First-principles data

Within DFT-PBE, Co10 Ni1 Pd1 (P3m1, #156) is found to have an average volume per atom of 11 Å^3/atom.
In3AlGa2As6 (P31m) was studied in DFT-PBE, where its average volume per atom equals 27 Å^3/atom.
Ga4 In1 N6 Y1 (Cm, #8) (biaxial ε_∥ = +1.2%, (010) plane) was studied in GFN1-xTB (tight binding), where its average volume per atom equals 13 Å^3/atom.
Within DFT-PBEsol, Ga3AlO6 (R3) (+0.75% uniaxial strain along [0001]) is found to have an average volume per atom of 9 Å^3/atom.
Within DFT-PBE, C6 Nb1 Ta5 (P-3m1, #164) is found to have an average volume per atom of 11 Å^3/atom.
Al1 In1 Mg1 O4 (R3m, #160) (uniaxial strain ε = +2.4% along [0001]) was studied in DFT-PBEsol, where its average volume per atom equals 11 Å^3/atom.
LuRuB (P-62m) (-1% biaxial strain in the (0001) plane) was studied in PET-OMAD-S (machine-learned potential), where its average volume per atom equals 14 Å^3/atom.
Within DFT-PBE, KTaO3 (Pm-3m) is found to have an average volume per atom of 13 Å^3/atom. Measurements on it find a volume of 12.69 Å³/atom (298 K, diffraction).
α-cristobalite SiO2 (uniaxial strain ε = -1% along [110]) was studied in non-SCC DFTB (tight binding), where its average volume per atom equals 13 Å^3/atom. In the lab, unstrained SiO2 (P41212) shows a volume of 14.35 Å³/atom (diffraction).
Within PET-OMAD-S (machine-learned potential), Ge (Pm-3m, #221) (under an applied pressure of 10 GPa) is found to have an average volume per atom of 17 Å^3/atom. Experimentally, Ge (Fd-3m) at ambient pressure has a volume of 22.64 Å³/atom (298 K, diffraction).
Within DFT-PBEsol, TiTaAl2 (Amm2) (+1% biaxial strain in the (010) plane) is found to have an average volume per atom of 16 Å^3/atom.
MnNi2Cu (Cmmm) (+0.5% uniaxial strain along [100]) was studied in DFT (LDA), where its average volume per atom equals 11 Å^3/atom.
Within PET-OMAD-S (machine-learned potential), Ag1 Br1 In1 P1 (P2/m, #10) (under an applied pressure of 1.5 GPa) is found to have an average volume per atom of 21 Å^3/atom.
SnZnO2 (Pm) (at 6 GPa) was studied in MACE-MPA-0+D3(BJ) (machine-learned potential), where its average volume per atom equals 14 Å^3/atom.
Within DFT-PBEsol, Li4Cl3Br (C2/m) (+1.5% biaxial strain in the (001) plane) is found to have an average volume per atom of 17 Å^3/atom.
Within PET-OMat-S (machine-learned potential), Al10 Cu1 Ta1 (R-3, #148) (uniaxial strain ε = -2% along [0001]) is found to have an average volume per atom of 16 Å^3/atom.
Ni4 Pt1 (C2/m, #12) (AFM, alternating (010) planes) was studied in DFT-PBEsol, where its average volume per atom equals 11 Å^3/atom.
ordered Mg0.25Zn0.75O (P3m1, #156) (biaxial ε_∥ = -3.6%, (11-20) plane) was studied in MACE-MPA-0 (machine-learned potential), where its average volume per atom equals 12 Å^3/atom.
Mo1 W1 Zr1 (Imma, #74) (biaxial ε_∥ = +0.5%, (001) plane) was studied in vdW-DF-C09, where its average volume per atom equals 18 Å^3/atom.
Within DFT-PBEsol, O2 W1 (P21/c, #14) is found to have an average volume per atom of 10 Å^3/atom. When it is measured, the volume is 11.09 Å³/atom (diffraction).
Zr3Ge3N8 (R3) was studied in PET-OMat-S (machine-learned potential), where its average volume per atom equals 14 Å^3/atom.
MnAu2 (I4/mmm) (+0.8% biaxial strain in the (001) plane) was studied in vdW-DF-cx, where its average volume per atom equals 16 Å^3/atom.
O6 Pb1 Sr1 Ti2 (P-6m2, #187) was studied in DFT-PBEsol, where its average volume per atom equals 13 Å^3/atom.
ordered W0.5Mo0.5Te2 (Pm, #6) was studied in PBE+D3(BJ), where its average volume per atom equals 24 Å^3/atom.